First-principles data

Calculations on CsTlCl₃ (Fm3̄m, no. 225) (-2% uniaxial deformation along [111]) with PBE yield a reciprocal of the direction-averaged inverse hole effective mass of 0.648 m_0, a total energy per atom referenced to zero strain of 0.400 meV/atom and a uniaxial tensile stress (negative in compression) of -0.187 GPa. With PBEsol, we obtain for Zr₂SnGeO₈ (Cmm2, no. 35) a transverse wave speed cT in a polycrystalline solid of 4.073 km s⁻¹ and a Debye temperature from elastic wave velocities of 595.2 K. With PBEsol, we obtain for Mg₂ZnO₃ (I4/mmm, no. 139) (+0.8% (001) biaxial strain) (remark: without LO-TO splitting) an ω_max(Γ) of 560 cm^-1. With PBEsol, we obtain for cubic GeTe (Fm3̄m, no. 225) (remark: doubtful: the gap is so narrow that the bands may be crossed or inverted) a computed smallest valence-to-conduction band gap at the same k-point of 0.099 eV. Calculations on ZrSSe (R3m, no. 160) with PBE+D3(BJ) yield a density of 4.915 g/cc, a mean NN distance of 2.610 angstrom, a unit cell dimension a of 3.590 angstrom and an average nearest-neighbor distance at the 6-coordinate Zr site of 2.636 angstrom. With SevenNet-0 (machine-learned potential), we obtain for Pb3ZrNb2O9 (Cmmm) a ΔHf of -2.10 eV/atom. Calculations on Mg₂LaNi₉ (R3̄m, no. 166) with PBE yield a DOS near EF (about ±0.4 eV) of 1.045 states/eV per atom. Calculations on a 2D sheet of TiReS₄ (strained +1.5% along both in-plane axes) with PBE yield a computed E_gap of 0.00 eV. With r2SCAN+D3(BJ)-ATM, we obtain for NbV₂O₆ (P3̄m1, no. 164) (remark: doubtful: the average over energy may be far from the value at the Fermi level itself, and can even change the other way) a DOS near EF (about ±0.2 eV) of 0.577 states/eV per atom. With PBE, we obtain for Ga₆Al₂N₇P (Cm, no. 8) a density of 5.013 g/cc, a mean NN distance of 1.967 angstrom, a unit cell dimension a of 22.15 angstrom, a b-axis lattice constant of 3.275 angstrom, a lattice parameter c of 5.681 angstrom and a conventional unit cell angle β of 104.8 °. With r2SCAN, we obtain for high-temperature clinoenstatite (MgSiO3) (C2/c) (+3% biaxial strain in the (001) plane) a mean in-plane stress (negative in compression) of 5.563 GPa. With GLLB-SC, we obtain for Zn₂STe (R3m, no. 160) (-0.8% (0001) biaxial strain) an electron band mass of 0.16 m_0. Calculations on Fe₂S₃ (R3̄c, no. 167) (biaxially strained by +1.6% in the (0001) plane, cell otherwise fixed) with PBE yield a mean in-plane stress (negative in compression) of 5.220 GPa. With PBE, we obtain for Ca₂ZrTiO₆ (I4/m, no. 87) a unit cell dimension a of 5.553 angstrom, a lattice parameter c of 8.048 angstrom, a density of 4.219 g/cc and a mean NN distance of 2.078 angstrom. Calculations on Re2SSe3 (P3m1) with PBE+D3(BJ) yield a mean atomic volume of 18.4 A^3/atom. With LDA, we obtain for rock-salt LaTe (Fm-3m) a density of 6.934 g/cc, a mean NN distance of 3.172 angstrom, a unit cell dimension a of 6.344 angstrom and an average nearest-neighbor distance at the 6-coordinate Te site of 3.172 angstrom. When LaTe (Fm-3m) is measured, the density is 6.68 g/cm³ (cubic, theoretical density) and a = 6.429 Å (NaCl type). With PBEsol, we obtain for hcp Ni (P6₃/mmc, no. 194) a mean atomic volume of 10.4 A^3/atom. In experiments on Ni (Fm-3m), the volume is 10.94 Å³/atom (293 K, diffraction). Calculations on Ru₅Pt₃Ag₂ (Cmmm, no. 65) (-1.5% uniaxial deformation along [100]) with PBE yield a unit cell dimension a of 3.817 angstrom, a b-axis lattice constant of 19.51 angstrom, a lattice parameter c of 4.025 angstrom, a density of 14.47 g/cc, a mean NN distance of 2.696 angstrom and a minimum distance from Pt to its nearest neighbors of 2.719 angstrom. With r2SCAN, we obtain for a 2D sheet of BN (strained +0.8% along both in-plane axes) a lowest optical phonon frequency at Γ (imaginary shown as negative) of 831.0 cm^-1. With rev-vdW-DF2, we obtain for TaMoSe₄ (P2/m, no. 10) (at p = 1.5 GPa) a mean atomic volume of 20.4 A^3/atom. Calculations on Ga₅Al₃Te₈ (P3m1, no. 156) with r2SCAN yield a computed smallest valence-to-conduction band gap at the same k-point of 1.315 eV. With PBEsol, we obtain for Fe₃CoPd₃ (Cm, no. 8) a net magnetization of 1.59 μB/atom. Calculations on Li₂Sc₂SiGe₃O₁₂ (P1, no. 1) with PBE yield a density of 3.664 g/cc, a mean NN distance of 1.785 angstrom, a unit cell dimension a of 5.568 angstrom, a b-axis lattice constant of 6.892 angstrom, a lattice parameter c of 6.972 angstrom and an average nearest-neighbor distance at the 6-coordinate Sc site of 2.135 angstrom. Calculations on IrNi3Si8 (P4/mmm) with SevenNet-l3i5 (machine-learned potential) (remark: doubtful: it relaxed to a cell whose proportions differ from the given one's by over 8%) yield a second-order elastic constant C44 of 29.33 GPa. With MACE-MPA-0 (machine-learned potential), we obtain for diamond (C) (-1% uniaxial deformation along [001]) a total energy per atom referenced to zero strain of 1.228 meV/atom and a uniaxial tensile stress (negative in compression) of -6.877 GPa. Calculations on Mn₂CoAgSb₂ (R3m, no. 160) (-3% uniaxial deformation along [112̄0]) with PBE yield a DOS near EF (about ±0.2 eV) of 0.337 states/eV per atom, a spin polarization P close to the Fermi level of 69.87 %, a largest on-site spin moment of 3.844 μB, a total energy per atom referenced to zero strain of 3.719 meV/atom and a uniaxial tensile stress (negative in compression) of -2.047 GPa. Calculations on GaB₂N₃ (R32, no. 155) (fixed AlB₂N₃ cell) with LDA yield a computed E_gap of 0.42 eV. Calculations on Mn₆AgGe₄ (R3̄m, no. 166) with PBE yield a unit cell dimension a of 5.221 angstrom and a lattice parameter c of 19.73 angstrom. Calculations on TiTaNbCo₉ (Amm2, no. 38) (+2% uniaxial deformation along [100]) with SevenNet-0 (machine-learned potential) yield a total energy per atom referenced to zero strain of 1.419 meV/atom and a uniaxial tensile stress (negative in compression) of 1.917 GPa. Calculations on MgZn₃O₄ (Cm, no. 8) (uniaxial strain ∥ [001]: +3%, transverse dimensions constant) with PBE yield a total energy per atom referenced to zero strain of 6.071 meV/atom and a uniaxial tensile stress (negative in compression) of 5.456 GPa. With r2SCAN, we obtain for HgZnSe₂ (P3m1, no. 156) (P3m1 configuration, 12% heteroatomic pairs) a ΔHf of -0.51 eV/atom. Calculations on β-Ca₃Al₂N₄ (+1% uniaxial deformation along [001]) with PET-OMat-S (machine-learned potential) yield a mean atomic volume of 13.6 A^3/atom. In experiments on unstrained Ca3Al2N4 (C2/c), the volume is 13.42 Å³/atom (293 K, diffraction).